{"compound": "In3PSb2", "space_group": "#119", "method": "GGA-PBEsol", "calculated band gap Eg [eV]": 0.00}
{"compound": "LaTaO4", "space_group": "#115", "method": "r²SCAN", "calculated band gap Eg [eV]": 2.44}
{"compound": "Fe2CoNi", "space_group": "#123", "system": "+1% (001) biaxial strain, out-of-plane dimension fixed", "method": "GGA-PBEsol", "calculated band gap Eg [eV]": 0.00}
{"compound": "hexagonal diamond Si", "space_group": "P63/mmc", "method": "rSCAN", "calculated band gap Eg [eV]": 0.58, "lab value": "band gap 1.2 eV (4-layer polytype, optical transmission)"}
{"compound": "InGa2N3", "space_group": "#8", "system": "(100) in-plane biaxial strain of +2%", "method": "GGA-PBE", "calculated band gap Eg [eV]": 0.30}
{"compound": "PdCo3", "space_group": "#166", "system": "-2.25% (0001) biaxial strain, out-of-plane dimension fixed", "method": "GGA-PBEsol", "calculated band gap Eg [eV]": 0.00}
{"compound": "SnHfSe4", "space_group": "#65", "method": "GGA-PBE", "calculated band gap Eg [eV]": 0.00}
{"compound": "Ga2AlAs3", "space_group": "#146", "method": "HSE06@PBE", "calculated band gap Eg [eV]": 1.16}
{"compound": "CrNi3", "space_group": "#166", "method": "GGA-PBE", "calculated band gap Eg [eV]": 0.00}
{"compound": "CrSi2", "space_group": "P6422", "system": "+2.4% uniaxial strain along [0001]", "method": "r²SCAN", "calculated band gap Eg [eV]": 0.61, "lab value": "unstrained CrSi2 (P6222): band gap 0.3 eV (approximate)"}
{"compound": "Cs2KSbI6", "space_group": "Fm-3m", "method": "HSE06@PBE", "calculated band gap Eg [eV]": 2.97}
{"compound": "ordered MoS0.5Se1.5", "system": "isolated sheet, +1.6% in-plane biaxial strain", "method": "HSE06@PBE", "calculated band gap Eg [eV]": 1.75}
{"compound": "Co2Pd", "space_group": "#164", "system": "-1.5% uniaxial strain parallel to [0001]", "method": "GGA-PBE", "calculated band gap Eg [eV]": 0.00}
{"compound": "Sn3Ge2C9", "space_group": "R3m", "system": "at 1 GPa", "method": "rev-vdW-DF2", "calculated band gap Eg [eV]": 0.00}
{"compound": "GaAl2P3", "space_group": "#156", "method": "GW (G0W0@PBE)", "calculated band gap Eg [eV]": 2.25}
{"compound": "LiSbO2", "space_group": "#51", "system": "+3% (001) biaxial strain, out-of-plane dimension fixed", "method": "GGA-PBE", "calculated band gap Eg [eV]": 1.59}
{"compound": "TiNbCN", "space_group": "#187", "method": "GGA-PBEsol", "calculated band gap Eg [eV]": 0.00}
{"compound": "HfCu3O4", "space_group": "#10", "system": "at 1.5 GPa", "method": "r²SCAN", "calculated band gap Eg [eV]": 0.17}
{"compound": "CaSeO4", "space_group": "I41/a", "method": "HSE06@PBE", "calculated band gap Eg [eV]": 5.63}
{"compound": "Mg3N2O8", "space_group": "#14", "system": "-2% uniaxial strain parallel to [001]", "method": "GGA-PBE", "calculated band gap Eg [eV]": 5.14}
{"compound": "NaGeNO", "space_group": "#29", "system": "shear strain of +1.5% between the [001] and [010] directions", "method": "HSEsol", "calculated band gap Eg [eV]": 4.41}
{"compound": "RuPtAg2Al8", "space_group": "#5", "method": "GGA-PBE", "calculated band gap Eg [eV]": 0.00}
{"compound": "Ga2GeSiO7", "space_group": "#8", "method": "HSE06@PBE", "calculated band gap Eg [eV]": 4.60}
{"compound": "Sn4S2SeTe", "space_group": "#6", "system": "(100) in-plane biaxial strain of +1%", "method": "GW (G0W0@PBEsol)", "calculated band gap Eg [eV]": 0.74}
{"compound": "AlInGa2S6", "space_group": "#146", "system": "+1.5% uniaxial strain parallel to [11-20]", "method": "PBE+D3", "calculated band gap Eg [eV]": 0.72}
{"compound": "Ti5NbN6", "space_group": "#12", "system": "(001) in-plane biaxial strain of +3%", "method": "GGA-PBE", "calculated band gap Eg [eV]": 0.00}
{"compound": "W2Ti2Si3Ge", "space_group": "Pmm2", "system": "+2% biaxial strain in the (010) plane", "method": "revPBE", "calculated band gap Eg [eV]": 0.00}
{"compound": "baddeleyite-type TiO2", "method": "HSE", "calculated band gap Eg [eV]": 3.81, "lab value": "TiO2 (phase not stated): band gap 3.1 eV (298 K)"}
{"compound": "Rb2FBr", "space_group": "#127", "system": "at 2 GPa", "method": "HSE06@PBE", "calculated band gap Eg [eV]": 5.11}
{"compound": "ordered Zr0.25Ti0.75O2", "space_group": "#21", "method": "HSE", "calculated band gap Eg [eV]": 3.79}
{"compound": "PtPd2NiSi4", "space_group": "Pm", "system": "+1% biaxial strain in the (001) plane", "method": "DFT-LDA", "calculated band gap Eg [eV]": 0.00}
{"compound": "InGa5Sc2N8", "space_group": "P-42m", "system": "+1% uniaxial strain along [001]", "method": "GGA-PBEsol", "calculated band gap Eg [eV]": 2.00}